DFT results

Li1 O2 Rb1 Zn1 [C2/m, #12], In-for-Zn substitution, 1 in every 6 substituted by r2SCAN meta-GGA -> substitution energy 1.61 eV
MgCd5Te6 [R3], neutral Cd vacancy (site 3 of 3), 24-atom cell by r2SCAN meta-GGA (remark: doubtful: the moment doesn't fit the electron count, so bands are partly filled on this k-mesh) -> net μ_spin per cell 1.482 Bohr magnetons, largest atomic spin magnetic moment 0.220 Bohr magnetons
Bi1 Zr1 [P2₁3, #198] by HSEsol -> density of electronic states g(E) within roughly 0.4 eV on either side of the Fermi level 0.396 states/eV per atom
Pt4 Rh4 V1 [I4/mmm, #139], (100) facet, slab thickness = 8.1 Å by DFT (PBEsol) -> electron work function 4.79 eV
Ba1 Pd8 Pt4 [C2/m, #12], neutral Pt on the Pd site (14-fold site), 26-atom supercell by HSE06 hybrid DFT -> density of electronic states g(E) within roughly 0.4 eV on either side of the Fermi level 0.801 states/eV per atom
Be1 Cd1 Ge1 O4 [I-4, #82], Pb-for-Ge substitution, 1 in every 5 substituted by r2SCAN meta-GGA -> lattice constant a 4.881 angstrom, c-axis length 7.317 angstrom, ⟨d⟩ from the doped site to its 4 NNs 2.056 angstrom, volume change per atom 3.070 %
Al2 Ga5 In1 N8 [P-4m2, #115] by HSE06 hybrid DFT -> calculated largest energy gap near the Fermi level 3.099 eV, calculated E_LUMO − E_HOMO 3.099 eV
NiPt3Cu12 [Im-3m] by PBEsol+DMFT -> largest local d moment surviving at long times in the paramagnet 0.251 Bohr magnetons, largest instantaneous d-electron local moment 0.962 Bohr magnetons, quasiparticle mass renormalization 1.151
Na2 O4 Pd1 Zn1 [P2/m, #10] by HSEsol -> cell volume per atom 10.6 Å³ per atom
Au2 Pt7 [P-31m, #162], (10-10) facet, slab thickness = 8.4 Å by DFT (PBEsol) -> electron work function 5.39 eV
Ge5 Sn2 [Cm, #8], As-for-Ge substitution (site 3 of 10), 1 in every 30 substituted by r2SCAN meta-GGA -> density of electronic states g(E) within roughly 0.4 eV on either side of the Fermi level 0.117 states/eV per atom
TiNi2Al [Fm-3m], (110) surface, 8.2 Å film by r2SCAN+rVV10 (remark: doubtful: it includes the strain energy of another functional's geometry) -> surface formation energy 2.23 J/m^2
Mn1 Na2 Se4 Sn1 [I-4, #82], Al-for-Mn substitution, 1 in every 4 substituted by DD-RSH-CAM -> net μ_spin per cell 4 Bohr magnetons, largest atomic spin magnetic moment 4.629 Bohr magnetons
Ag1 Cu4 Sn1 [F-43m, #216], Pb-for-Sn substitution, 1 in every 4 substituted by WC -> density of electronic states g(E) within roughly 0.4 eV on either side of the Fermi level 0.368 states/eV per atom
N2 Rb1 V1 [Fd-3m, #227], neutral vacant N site, 32-atom supercell by PBE0 (remark: doubtful) -> net μ_spin per cell 0.500 Bohr magnetons, largest atomic spin magnetic moment 0.096 Bohr magnetons
Bi1 Rh1 Sr1 [P2₁/m, #11], (010) facet, slab thickness = 11.3 Å by TM -> electron work function 3.41 eV
Co2 Zn1 Zr1 [Fm-3m, #225], Ni-for-Co substitution, 1 in every 16 substituted by DFT (PBEsol) -> density of electronic states g(E) within roughly 0.4 eV on either side of the Fermi level 0.571 states/eV per atom
Ni1 Pd1 Sn1 Ti1 [F-43m, #216], (110) facet, slab thickness = 8.8 Å by r2SCAN+rVV10 -> surface formation energy 1.66 J/m^2
Ca1 Mn1 Sb2 [P4/nmm, #129], (101) facet, slab thickness = 4.0 Å by r2SCAN meta-GGA (remark: not the ground state; doubtful: it includes the strain energy of another functional's geometry) -> surface formation energy 0.56 J/m^2
rhenium ditelluride (ReTe₂), neutral vacant Te site (site 2 of 4) in a sheet, in the tellurium-rich limit, using a cell of 36 atoms by DFT-LDA (remark: doubtful: it includes the strain energy of another functional's geometry) -> E_f 3.28 eV
Al1 As3 In2 [P6₃mc, #186], Cd-for-In substitution (site 1 of 2), 1 in every 16 substituted by r2SCAN+D3(BJ) (remark: doubtful: the moment doesn't fit the electron count, so bands are partly filled on this k-mesh) -> net μ_spin per cell 0.545 Bohr magnetons, largest atomic spin magnetic moment 0.066 Bohr magnetons
Ga1 Ir1 La1 Y1 [Amm2, #38], (010) facet, slab thickness = 8.3 Å by BEEF-vdW -> density of electronic states g(E) within roughly 0.2 eV on either side of the Fermi level 0.946 states/eV per atom
MgPb2Sn2Se5 [Imm2], (100) surface, 8.3 Å film by r2SCAN meta-GGA -> surface formation energy 0.28 J/m^2
La2Cu2O5 [Pbam], Pb substituting for Cu, 1 in 8 by DFT (PBEsol) -> density of electronic states g(E) within roughly 0.4 eV on either side of the Fermi level 0.225 states/eV per atom
CaAu2AgAl2 [P-3m1] by MACE-MPA-0 (machine-learned potential) (remark: without LO-TO splitting) -> highest phonon wavenumber at q = 0 (without LO–TO splitting) 250 cm-1
Cd1 Cu1 Na1 S2 [P3m1, #156], Ag-for-Cd substitution, 1 in every 9 substituted by optB86b-vdW (remark: doubtful: it includes the strain energy of another functional's geometry) -> substitution energy 0.70 eV
Co2AuCuSn4 [P-3m1], (10-10) surface, 7.0 Å film by HISS (remark: doubtful: it includes the strain energy of another functional's geometry) -> surface formation energy 1.07 J/m^2
germanium telluride (GeTe) [P3m1, #156], ultrathin sheet, 2 layers thick by r2SCAN meta-GGA -> calculated smallest valence-to-conduction band gap at the same k-point 1.786 eV
Al1 As2 In2 P1 [P1, #1], Zn-for-Al substitution (next to 4 As), 1 in every 4 substituted by HSE06 hybrid DFT -> calculated largest energy gap near the Fermi level 1.194 eV, calculated E_LUMO − E_HOMO 0.000 eV
Rh2Sn [Pnma] by DFT (PBEsol) -> cell volume per atom 15.5 Å³ per atom [experiment: volume 15.94 Å³/atom (diffraction)]
Ni2 Pd1 [P-3m1, #164], (10-10) facet, slab thickness = 6.7 Å by r2SCAN meta-GGA -> avg. NN distance rNN 2.454 angstrom, slab thickness between the outermost nuclei 6.158 angstrom, minimum atomic pair distance r_min 2.375 angstrom
LaPd [Pnma], Ag substituting for Pd, 1 in 16 by r2SCAN meta-GGA -> substitution energy 1.17 eV